HfZrB4 (P6/mmm), 1 + 1 superlattice by r2SCAN meta-GGA → elastic constant C33 452.0 GPa, elastic constant C44 262.8 GPa, Poisson's ratio (Hill average) 0.129, longitudinal speed of sound in a polycrystal 8.200 km/s, transverse speed of sound in a polycrystal 5.352 km/s, elastic Debye temperature 808.5 K
NaLaNiCuAs<sub>2</sub> (P-6m2), superlattice with a 2 + 2 repeat by HSE06 hybrid DFT → elastic constant C33 51.29 GPa, elastic constant C44 28.18 GPa, Poisson's ratio (Hill average) 0.237, longitudinal speed of sound in a polycrystal 4.079 km/s, transverse speed of sound in a polycrystal 2.395 km/s, elastic Debye temperature 289.2 K
Mg<sub>4</sub>Ru<sub>2</sub>CuAg (P4/mmm), superlattice with a 1 + 1 repeat by HSE06 hybrid DFT → elastic constant C33 154.9 GPa, elastic constant C44 74.57 GPa, Poisson's ratio (Hill average) 0.259, longitudinal speed of sound in a polycrystal 5.344 km/s, transverse speed of sound in a polycrystal 3.049 km/s, elastic Debye temperature 404.5 K
Ba<sub>4</sub>PbP (P4/mmm) by DFT (PBEsol) → elastic constant C33 52.47 GPa, elastic constant C44 5.38 GPa, highest zone-centre vibration of the computed cell 177.8 cm⁻¹, Poisson's ratio (Hill average) 0.328, longitudinal speed of sound in a polycrystal 2.682 km/s, transverse speed of sound in a polycrystal 1.357 km/s
2H-gold by r2SCAN meta-GGA → elastic constant C33 193.0 GPa, elastic constant C44 19.02 GPa, Poisson's ratio (Hill average) 0.427, longitudinal speed of sound in a polycrystal 3.128 km/s, transverse speed of sound in a polycrystal 1.117 km/s, elastic Debye temperature 145.2 K; vs expt.: Au (Fm-3m): Poisson's ratio = 0.412 (treated as isotropic solid), transverse speed of sound = 1200 m/s (293 K, hard drawn), Debye temperature = 175 K (resistivity, electrical conductivity); Au (phase not stated): longitudinal speed of sound = 3.24 km/s (plate (bulk) velocity)
Ca<sub>4</sub>LaLuGe<sub>2</sub>N<sub>2</sub> (P4/mmm), superlattice with a 1 + 1 repeat by DFT (PBEsol) → elastic constant C33 174.2 GPa, elastic constant C44 56.73 GPa, Poisson's ratio (Hill average) 0.182, longitudinal speed of sound in a polycrystal 5.478 km/s, transverse speed of sound in a polycrystal 3.416 km/s, elastic Debye temperature 404.0 K
LiTaO<sub>2</sub> (P6<sub>3</sub>/mmc) by DFT (PBEsol) → elastic constant C33 257.7 GPa, elastic constant C44 65.61 GPa, highest zone-centre vibration of the computed cell 679.9 cm⁻¹, Poisson's ratio (Hill average) 0.227, longitudinal speed of sound in a polycrystal 5.810 km/s, transverse speed of sound in a polycrystal 3.453 km/s
CdI2-type palladium ditelluride by optB88-vdW → elastic constant C33 56.11 GPa, elastic constant C44 16.68 GPa, Poisson's ratio (Hill average) 0.311, longitudinal speed of sound in a polycrystal 3.275 km/s, transverse speed of sound in a polycrystal 1.715 km/s, elastic Debye temperature 191.5 K; vs expt.: Debye temperature = 212 K (layered transition metal dichalcogenide, single crystal, calorimetric, relaxation calorimetry)
Ba2Ir3Pt (R-3m) by r2SCAN meta-GGA → elastic constant C33 202.9 GPa, elastic constant C44 57.06 GPa, highest zone-centre vibration of the computed cell 159.2 cm⁻¹, Poisson's ratio (Hill average) 0.353, longitudinal speed of sound in a polycrystal 3.732 km/s, transverse speed of sound in a polycrystal 1.780 km/s
Pb<sub>2</sub>H<sub>2</sub>O<sub>2</sub>ClBr (P3m1) by DFT (PBEsol) → elastic constant C33 70.31 GPa, elastic constant C44 11.46 GPa, highest zone-centre vibration of the computed cell 3585 cm⁻¹, median energy of the optical transitions 5.810 eV, Poisson's ratio (Hill average) 0.370, longitudinal speed of sound in a polycrystal 3.083 km/s
Ba<sub>8</sub>PbGeP<sub>2</sub> (P4/mmm), superlattice with a 1 + 1 repeat by HSE06 hybrid DFT → elastic constant C33 56.43 GPa, elastic constant C44 7.57 GPa, Poisson's ratio (Hill average) 0.296, longitudinal speed of sound in a polycrystal 2.969 km/s, transverse speed of sound in a polycrystal 1.598 km/s, elastic Debye temperature 152.8 K
USi2 (I41/amd) by r2SCAN meta-GGA → elastic constant C33 237.4 GPa, elastic constant C44 82.88 GPa, Poisson's ratio (Hill average) 0.277, longitudinal speed of sound in a polycrystal 5.171 km/s, transverse speed of sound in a polycrystal 2.873 km/s, elastic Debye temperature 366.7 K